Calculated properties

r²SCAN run on InFe₂Zr₂ (space group P4/mbm, No. 127), Ti on the Zr site (Ti_Zr), 1/12 substitution (remark: doubtful) finished: lattice constant a = 7.231 Å, lattice constant c = 3.424 Å, mean distance from the doped site to its 6 nearest neighbours = 2.665 Å, change in volume per atom = -1.057 %
r²SCAN run on Heusler LiNi2Ge (space group Fm-3m), Zn substituting for Ni, 1 in 16 finished: lattice constant a = 5.644 Å, mean distance from the doped site to its 8 nearest neighbours = 2.493 Å, change in volume per atom = 1.483 %
r2SCAN+D3(BJ) run on ordered Mg₀.₅Cd₀.₅I₂ (space group R3̄m, No. 166), Al on the Cd site (Al_Cd), 1/4 substitution finished: lattice constant a = 4.190 Å, lattice constant c = 41.56 Å, mean distance from the doped site to its 6 nearest neighbours = 2.955 Å, change in volume per atom = -0.640 %
r2SCAN+rVV10 run on ordered W₀.₇₅Mo₀.₂₅Se₀.₇₅Te₁.₂₅ (space group Cm, No. 8), Ta on the W site (Ta_W) (site 2 of 3), 1/6 substitution finished: lattice constant a = 28.27 Å, lattice constant b = 3.470 Å, lattice constant c = 6.009 Å, mean distance from the doped site to its 6 nearest neighbours = 2.695 Å, change in volume per atom = 0.460 %
GGA-PBEsol run on Co (space group Fm-3m) finished: lattice constant a = 3.467 Å, density = 9.394 g/cm³, mean distance to the nearest neighbour = 2.451 Å, mean distance from Co to its 12 nearest neighbours = 2.451 Å [experimental value: a = 3.544 Å (diffraction), density 8.8 g/cm³ (fcc, 298 K)]
r²SCAN run on CuNi₂IrSc₄ (space group R3̄m, No. 166) finished: lattice constant a = 4.503 Å, lattice constant c = 22.17 Å
r2SCAN+rVV10 run on NbMo₂TiSe₈ (space group Pmm2, No. 25) finished: lattice constant a = 3.380 Å, lattice constant b = 12.87 Å, lattice constant c = 5.893 Å
r²SCAN run on WRhNi4 (space group F-43m) finished: lattice constant a = 6.534 Å, density = 12.42 g/cm³, mean distance to the nearest neighbour = 2.443 Å, mean distance from Rh to its 16 nearest neighbours = 2.739 Å
r²SCAN run on Al₃Zn (space group C2/m, No. 12), Ga on the Zn site (Ga_Zn), 1/9 substitution finished: lattice constant a = 4.886 Å, lattice constant b = 2.815 Å, lattice constant c = 9.241 Å, mean distance from the doped site to its 12 nearest neighbours = 2.814 Å, change in volume per atom = 0.371 %
r²SCAN run on AlB2-type MnB₂ (space group P6/mmm, No. 191), In on the Mn site (In_Mn), 1/8 substitution finished: lattice constant a = 3.033 Å, lattice constant c = 3.231 Å, mean distance from the doped site to its 12 nearest neighbours = 2.448 Å, change in volume per atom = 8.530 %
HSE06 run on ordered ZnGe₀.₅Si₀.₅N₂ (space group Pm, No. 6) finished: lattice constant a = 4.429 Å, lattice constant b = 3.086 Å, lattice constant c = 6.445 Å
r²SCAN run on ZnCu₃ (space group P6₃/mmc, No. 194), Au on the Zn site (Au_Zn), 1/6 substitution finished: lattice constant a = 5.160 Å, lattice constant c = 4.213 Å, mean distance from the doped site to its 12 nearest neighbours = 2.626 Å, change in volume per atom = 1.739 %
r²SCAN run on Al₂ZnAu₈ (space group P1̄, No. 2) finished: lattice constant a = 4.822 Å, lattice constant b = 6.000 Å, lattice constant c = 7.426 Å, density = 14.95 g/cm³, mean distance to the nearest neighbour = 2.627 Å, shortest distance between two atoms = 2.550 Å
r²SCAN run on MgCd5S2Te4 (space group P1) finished: lattice constant a = 4.449 Å, lattice constant b = 7.735 Å, lattice constant c = 11.81 Å
r²SCAN run on Ni₂BaGe (space group P6₃/mmc, No. 194), As on the Ge site (As_Ge), 1/8 substitution finished: lattice constant a = 4.130 Å, lattice constant c = 11.08 Å, mean distance from the doped site to its 6 nearest neighbours = 2.412 Å, change in volume per atom = -0.222 %
r²SCAN run on NbS (space group P3m1, No. 156), Co on the Nb site (Co_Nb), 1/18 substitution finished: lattice constant a = 3.292 Å, lattice constant c = 3.322 Å, mean distance from the doped site to its 6 nearest neighbours = 2.513 Å, change in volume per atom = -0.265 %